Computed values

- GaAsO₃ [R3m]: LDA elastic constant C13 41.79 GPa, elastic constant C33 146.2 GPa, elastic constant C44 12.01 GPa, Poisson's ratio (Hill average) 0.405, longitudinal speed of sound in a polycrystal 5.131 km/s, transverse speed of sound in a polycrystal 2.054 km/s
- SrGaBS₄ [P4/nbm]: r2SCAN (remark: doubtful) hole mass (harmonic mean over directions) 0.723 m_e
- caesium silver bismuth chloride double perovskite, -1.6% biaxial strain in the (001) plane: r2SCAN+D3(BJ)-ATM volume 30.6 Å³ per atom; vs lab value: unstrained Cs2AgBiCl6 (Fm-3m): volume = 31.43 Å³/atom (293 K, diffraction)
- TaNi₆Sn [P4/mmm]: MS0 density of states within about 0.2 eV of the Fermi level 0.568 states/eV per atom
- dibarium germanate [Fddd], on the lattice of Ba2SiO4: r2SCAN static dielectric constant 9.5
- Ti₆O [P3̄1m], +3.6% uniaxial strain along [0001], other dimensions held: LDA density of states within about 0.2 eV of the Fermi level 0.820 states/eV per atom, energy relative to the unstrained cell 15.95 meV/atom, uniaxial stress, positive in tension 9.319 GPa
- ZrRh2Ag [P4/mmm]: rev-vdW-DF2 (remark: without LO-TO splitting) highest zone-center phonon 207 cm⁻¹
- B1 cadmium monoxide: r2SCAN (remark: doubtful: the gap is so narrow that the bands may be crossed or inverted) theoretical band gap 0.10 eV; vs lab value: optical gap = 2.5 eV
- elemental tantalum [Im3̄m], +4.5% shear strain between [110] and [001]: LAK (remark: doubtful) energy relative to the unstrained cell 10.55 meV/atom
- ordered Ge₀.₂₅Si₀.₇₅ [R3m]: PET-OMAD-S (machine-learned potential) (remark: without LO-TO splitting) highest zone-center phonon 489 cm⁻¹; vs lab value: Ge0.25Si0.75 (diamond-type random alloy, Fd-3m): highest zone-centre phonon = 502 cm⁻¹ (film, 300 K, Raman scattering)
- Al₂In₂PAs₃ [C2/m], +3.6% biaxial strain in the (001) plane, other dimensions held: LDA theoretical band gap 0.00 eV
- BaLaNO [R3m]: PET-OMat-S (machine-learned potential) volume 20.3 Å³ per atom
- Pb3S2BrCl [Cm]: PBEsol lattice constant a 13.84 Å, lattice constant b 4.168 Å, lattice constant c 7.805 Å, density 6.043 g/cm³, mean distance to the nearest neighbour 2.836 Å, β of the conventional cell 102.2 °
- Mg₂CdZnO₄ [P3m1]: PBEsol+D3(BJ) hole mass (harmonic mean over directions) 1.017 m_e
- ordered Mg₀.₆Hg₀.₄Te [R3m]: PET-MAD-S 1.6 (machine-learned potential) elastic constant C44 9.75 GPa, Poisson's ratio (Hill average) 0.365, longitudinal speed of sound in a polycrystal 3.093 km/s, transverse speed of sound in a polycrystal 1.427 km/s, elastic Debye temperature 147.0 K
- La₂ZnSi [Amm2]: PET-OMAD-S (machine-learned potential) shear modulus (Hill average) 34.42 GPa, Young's modulus (Hill average) 85.94 GPa, Poisson's ratio (Hill average) 0.248, longitudinal speed of sound in a polycrystal 4.125 km/s, transverse speed of sound in a polycrystal 2.387 km/s, elastic Debye temperature 267.9 K
- L12 Pt₃Ag [Pm3̄m]: WC (remark: doubtful) density of states within about 0.2 eV of the Fermi level 0.943 states/eV per atom
- La₄Y₂O₉ [P3m1]: HSE06 (remark: doubtful) hole mass (harmonic mean over directions) 3.205 m_e
- rock-salt titanium(IV) carbide [Fm3̄m], -1.5% uniaxial strain along [001]: PET-MAD-S 1.6 (machine-learned potential) lowest optical phonon at the zone centre (negative if imaginary) 460.6 cm⁻¹
- Cs₂HgSe [Fm3̄m]: mTASK (remark: doubtful) hole mass (harmonic mean over directions) 1.658 m_e
- Fe₂BiSbO₈ [Immm]: PBEsol (remark: not the ground state; doubtful: the cell and its end members may not have kept one structure) energy of mixing from FeBiO4 and FeSbO4 in the Cmmm structure 6.229 meV/atom
- CoTlSi [P2₁/m]: PBEsol elastic Debye temperature 244.8 K
- Mn₃Pt₂ [P4/mmm]: PBEsol+DMFT (remark: not the ground state) largest lasting moment of a d shell in the paramagnet 3.852 μB, largest instantaneous moment of a d shell 3.967 μB
- Sc₃MgO [Pm3̄m]: PBEsol formation energy -1.30 eV per atom